Simulation summary

Compound; Space group; Case; Method; Volume [Å³/atom]; lab value
Au5Bi2Sb4; P-3m1; -; LDA; 23.7; -
HfNb3Se2; Cm; -; r2SCAN; 20.2; -
NaCl-type thorium nitride; -; -; PBEsol; 16.8; volume 17.01 Å³/atom (diffraction)
Li2AgNbSi4O12; P21, monoclinic; -; r2SCAN; 11.4; -
KCdAs; P4/nmm, tetragonal; -; r2SCAN; 27.6; -
W26C27H; Amm2, orthorhombic; spin polarization neglected; r2SCAN; 10.4; -
Cs8PtSn7I8O48; P312, trigonal; -; r2SCANh; 18.2; -
ZrMnNi4; F-43m, cubic; -; r2SCAN; 12.8; -
CrTiN2; I41/amd, tetragonal; -; r2SCAN; 9.2; -
Sc3HfN; P3m1, trigonal; -; r2SCAN; 19.3; -
Lu7AgGe4O20; P-1, triclinic; -; r2SCAN; 13.3; -
K2Hf4Sb4ON; P4/mmm; -; r2SCAN; 25.7; -
La5SiTe4; I4/m, tetragonal; -; r2SCAN+rVV10; 33.2; -
Na2AgSb; Cmcm; -; r2SCAN+rVV10; 25.7; volume 26.50 Å³/atom (diffraction)
TlVO3; Pbcm; -; r2SCAN+rVV10; 16.1; -
BeNi7Se15S; Cm, monoclinic; -; r2SCAN; 18.4; -
strontium tungsten oxide; P21/c, monoclinic; -; r2SCAN; 15.7; -
CrSn2O4(PO4)2; Pbcn, orthorhombic; -; r2SCAN+rVV10; 13.7; -
YZn2; P6/mmm, hexagonal; -; r2SCAN; 20.0; -
ZnHfN2; P3m1, trigonal; -; r2SCAN; 12.1; -
niobium(II) sulfide; I41md, tetragonal; -; r2SCAN; 15.6; NbS (P-6m2): volume 15.55 Å³/atom (diffraction)
TbBiCu2O2S2; P4mm, tetragonal; -; HSE06; 15.7; -
magnesium metasilicate; P-1, triclinic; -; r2SCAN; 10.9; MgSiO3 (Pbca): volume 10.41 Å³/atom (diffraction)
HgAs2O6; P-31m, trigonal; -; r2SCAN+D4; 11.4; volume 11.28 Å³/atom (293 K, diffraction)
PbSi2O5; P21/c, monoclinic; -; r2SCAN; 15.8; -
CdZn36Mn2PtTe40; P1, triclinic; -; r2SCAN; 28.8; -
Y3C4I2; C2, monoclinic; -; rev-vdW-DF2; 20.8; -
ScAlZr2N2; P63/mmc, hexagonal; -; r2SCAN; 14.7; -
In4(P2O7)3; C2, monoclinic; -; r2SCAN; 13.7; -
PdAl4F15; C2, monoclinic; -; r2SCAN; 11.0; -
rock salt magnesium selenide; Fm-3m, cubic; -; r2SCAN+rVV10; 20.3; -
HfTi2O6; Pnma, orthorhombic; -; HSE06; 10.4; -